[RPBE] orthorhombic Br2Ca: computed Eg^dir = 4.58 eV
[DD-r2SCANH] zinc-blende MgS, at the r2SCAN geometry: computed Eg^dir = 5.69 eV
[r2SCANh] orthorhombic AgTe [No. 62]: computed Eg^dir = 0.95 eV [experiment: band gap = 0.73 eV (orthorhombic)]
[B3LYP] tetragonal AgInSe2, using the r2SCAN-rVV10 relaxed structure: computed Eg^dir = 1.14 eV [experiment: band gap = 1.18 eV]
[r2SCAN0] calomel (ClHg): computed Eg^dir = 5.09 eV
[B3LYP] tetragonal AuCsI3 perovskite: computed Eg^dir = 2.01 eV [experiment: optical gap = 1.31 eV (distorted perovskite, optical reflectivity)]
[DD-RSH-CAM with spin-orbit coupling] orthorhombic GaLiS2, at the r2SCAN geometry: computed Eg^dir = 5.11 eV [experiment: band gap = 4.15 eV (orthorhombic Pna21, single crystal, optical absorption)]
[PBE+D3] orthorhombic Se2Si [No. 72]: computed Eg^dir = 1.77 eV